First-principles data

PBE run on CuGaCr4S8 in F-43m finished: largest spin moment on one atom = 2.669 μB; vs measured: ordered moment 2.47 μB (for Cr, 2 K, powder neutron diffraction)
PET-MAD-S 1.6 (machine-learned potential) run on Ta3C2 in P63/mmc, No. 194 finished: elastic constant C11 = 366.2 GPa, elastic constant C12 = 111.9 GPa, elastic constant C13 = 166.3 GPa, elastic constant C33 = 456.3 GPa, elastic constant C44 = -2309 GPa
LDA run on Sn7Si9 in R3m, No. 160, -1.5% biaxial strain in the (0001) plane finished: energy relative to the unstrained cell = 5.686 meV/atom, mean in-plane stress, positive in tension = -2.385 GPa
PW91 run on BaCaTi2O6 in P4mm finished: lowest optical phonon at the zone centre (negative if imaginary) = 78.21 cm⁻¹
rev-vdW-DF2 run on hexagonal GST225, -1% uniaxial strain along [1-100] finished: volume = 30.0 Å³/atom
PET-OMat-S (machine-learned potential) run on NdAlSi in I41md, No. 109 finished: volume = 21.7 Å³/atom
LDA run on PtNi2 in I4/mmm, No. 139, on the lattice of PtCu2 finished: density of states within about 0.2 eV of the Fermi level = 1.788 states/eV per atom, mean Fermi velocity = 2.468 10⁵ m/s, spin polarisation near the Fermi level = -66.60 %, largest spin moment on one atom = 0.737 μB
PBE run on LaCo2GeSi in I4mm, -1.5% biaxial strain in the (110) plane finished: density of states within about 0.2 eV of the Fermi level = 0.868 states/eV per atom, energy relative to the unstrained cell = 5.514 meV/atom, mean in-plane stress, positive in tension = -3.294 GPa
PBEsol run on InAl5As2Sb4 in P3m1 finished: volume = 27.8 Å³/atom
WC run on 3C-carborundum, +1.5% uniaxial strain along [110], other dimensions held finished: hole mass (harmonic mean over directions) = 0.481 m_e; vs measured: unstrained SiC (3C, F-43m): hole mass 0.45 m_e
PET-OMAD-S (machine-learned potential) run on gamma-CuBr in F-43m, +2% biaxial strain in the (001) plane finished: lowest optical phonon at the zone centre (negative if imaginary) = 133.5 cm⁻¹
PBE run on AgBiO2 in Pmc21, -2% biaxial strain in the (001) plane finished: volume = 16.6 Å³/atom
PBE run on CdPtCl6 in R-3 finished: volume = 23.1 Å³/atom
PBE run on dibismuth tritelluride in R-3m, No. 166 (remark: doubtful: the gap is so narrow that the bands may be inverted) finished: hole mass (harmonic mean over directions) = 0.064 m_e; vs measured: hole mass 0.21 m_e (300 K)
PBEsol run on TiW5 in Cmmm, No. 65, at 3 GPa finished: lattice constant a = 3.142 Å, lattice constant b = 4.459 Å, lattice constant c = 13.30 Å, density = 17.24 g/cm³, mean distance to the nearest neighbour = 2.715 Å, mean distance from the Ti site to its 8 nearest neighbours = 2.724 Å
GFN1-xTB (tight binding) run on SiGe in P3m1, No. 156 (remark: without LO-TO splitting) finished: top optical phonon = 387 cm-1; vs measured: Si0.5Ge0.5 (diamond-type random alloy, Fd-3m): highest zone-centre phonon 490 cm⁻¹ (film, 300 K, Raman scattering)